Simulation summary

WMoN in R3m by PBE → density 13.34 g/cm³, mean distance to the nearest neighbour 2.163 Å, lattice constant a 2.899 Å, lattice constant c 15.07 Å, mean distance from the W site to its 3 nearest neighbours 2.162 Å
tetragonal PdNi2Co in I-4m2 by PBEsol → density 10.18 g/cm³, mean distance to the nearest neighbour 2.528 Å, lattice constant a 3.576 Å, lattice constant c 7.213 Å, mean distance from the Pd site to its 12 nearest neighbours 2.536 Å
monoclinic ordered PtGe0.25Si0.75 in Pm by PBEsol → density 12.78 g/cm³, mean distance to the nearest neighbour 2.431 Å, lattice constant a 5.628 Å, lattice constant b 3.623 Å, lattice constant c 5.971 Å, β of the conventional cell 90.17 °
ZrO2 in P42/nmc by LDA → density 6.304 g/cm³, mean distance to the nearest neighbour 2.075 Å, lattice constant a 3.563 Å, lattice constant c 5.114 Å, shortest distance from Zr to another atom 2.075 Å; vs measured: density 6.1 g/cm³ (tetragonal, high-temperature form), a = 3.599, c = 5.159 Å (powder X-ray diffraction)
ZnTe in F-43m, -0.8% biaxial strain in the (001) plane by PBEsol → density 5.776 g/cm³, mean distance to the nearest neighbour 2.622 Å, shortest distance from Zn to its first shell of neighbours 2.622 Å, longest distance from Zn to its first shell of neighbours 2.622 Å, strain normal to the (001) plane 0.896 %; vs measured: unstrained ZnTe (F-43m): density 5.7 g/cm³ (300 K)
tetragonal NiPtSi in I-4m2 by PBEsol → density 11.35 g/cm³, mean distance to the nearest neighbour 2.374 Å, lattice constant a 3.881 Å, mean distance from the Ni site to its 4 nearest neighbours 2.374 Å
tetragonal lead tetrafluoride (PbF4) in I4/mmm by PBE+D3(BJ) → density 6.030 g/cm³, mean distance to the nearest neighbour 2.065 Å, lattice constant a 4.354 Å, mean distance from the Pb site to its 6 nearest neighbours 2.115 Å; vs measured: density 6.7 g/cm³ (293 K), a = 4.254 Å (powder, Guinier-de Wolff X-ray diffraction)
rhombohedral GaAlY2N4 in R3m by PBEsol → density 5.921 g/cm³, mean distance to the nearest neighbour 2.233 Å, lattice constant a 3.219 Å, lattice constant c 30.99 Å, mean distance from the Al site to its 6 nearest neighbours 2.164 Å